Simulation summary

Formula  Symmetry  Case  Functional  Result  measured
cubic CaF₂  -  +2.25% shear, axes [001] and [110]  DFT-r2SCAN  calculated band gap 8.03 eV  unstrained CaF2 (Fm-3m): band gap 11.8 eV
Co3 Li1 O12 Pt4  Im3̄  -  PBE+U  formation energy -1.09 eV per atom  -
O2 Si1  Ima2  +1.6% (001) biaxial strain  DFT-PBEsol  volume 18.9 Å³ per atom  unstrained O2 Si1 (P3221): volume 12.56 Å³/atom (diffraction)
ordered In₀.₅Al₀.₅N  P3m1  -  PBE+D3(BJ)  volume 13.0 Å³ per atom  -
Cs1 Mn1 O4 P1  Pnma  -  PBE+U  volume 18.9 Å³ per atom  -
Cr1 O7 Rb1 Ta2  Pmc2₁  -  PBE+U  formation energy -2.86 eV per atom  -
WMoS3Se  -  sheet, -0.8% uniaxial strain in its plane, at right angles to a shortest lattice vector  GFN1-xTB (tight binding)  calculated band gap 1.78 eV  -
Cr2 Li3 Zn3  P4mm  -  DFT-PBEsol  density of states within about 0.2 eV of the Fermi level 0.525 states/eV per atom; spin polarisation near the Fermi level -13.41 %; largest spin moment on one atom 3.401 μB  -